First-principles data

According to HISS, the (100) surface plane of BaLaNO in #29 (film thickness 11.1 Å) has an electron affinity of 0.97 eV.

According to r2SCAN meta-GGA, Ta₂W in #139 has a ΔHf of -0.08 eV atom⁻¹.

According to r2SCAN+D3(BJ), a neutral Te_{S} center (site 2 of 4) in ordered MoSSe₀.₂₅Te₀.₇₅ in #8 (24-atom cell, chemical potentials of the pure elements) has a formation energy E_f of 1.08 eV.

At the HSE06 hybrid DFT level, cubic Gd₂O₃ shows a calculated widest DOS gap near the Fermi level EF of 5.009 eV, a calculated highest occupied to lowest unoccupied eigenvalue gap of 5.009 eV and a largest local magnetic moment (spin contribution) of 6.878 μB. When it is measured, the band gap is 5.4 eV (at an unstated temperature).

According to HSE06 hybrid DFT, a Zn_{Al} center in Ti₆Al₂N in #164 (1/6 substitution) has a substitution energy of 0.77 eV.

At the r2SCAN meta-GGA level, the (112̄0) surface plane of LiBaBi in #194 (film thickness 12.4 Å) shows an E_vac − E_VBM of 3.35 eV.

At the SevenNet-l3i5 (machine-learned potential) level, a Cr_{Al} center in V₃Al in #223 (1/8 substitution) shows a substitution energy of -0.02 eV.

At the PET-OMat-S (machine-learned potential) level, the (001) surface plane of VW₄Si₁₀ in #69 (film thickness 11.3 Å) shows a surface energy σ of 2.11 J/m2.

According to WC, the (100) surface of CoNiInSb in P21 (19.4 Å film) (remark: doubtful: it includes the strain energy of another functional's geometry) has a surface energy σ of 0.86 J/m2.

According to DFT (PBEsol), the (101) surface plane of Ti₃Ir₂Pd in #123 (film thickness 11.1 Å) has an electronic DOS in a window of about ±0.2 eV centered on the Fermi energy of 1.024 states/eV per atom.

According to r2SCAN+D3(BJ), hexagonal perovskite Ba₅Ta₄O₁₅ has a ΔHf of -3.35 eV atom⁻¹.

According to r2SCAN+D3(BJ), a 2D sheet of Sb₂S₃ in #14 (4-layer) has an electron affinity of 3.97 eV.

According to HSE06 hybrid DFT, ordered K₀.₇₅Rb₀.₂₅LiTe in #107 has a volume per atom of 30.6 Å^3/atom.

According to HSE12, the (001) surface plane of LiInSi₂O₆ pyroxene (film thickness 7.6 Å) has an E_vac − E_VBM of 7.40 eV.

According to DFT (PBEsol), Sr₄Ca₄La₈In₁₅Sn in #160 has an electronic DOS in a window of about ±0.4 eV centered on the Fermi energy of 0.691 states/eV per atom.

At the HISS level, Ti substituting for I (site 2 of 2) in a sheet of LiInI4O12 (1 in 8) shows a calculated highest occupied to lowest unoccupied eigenvalue gap of 4.052 eV, a total magnetization of the cell of 1 μB and a largest local magnetic moment (spin contribution) of 0.832 μB.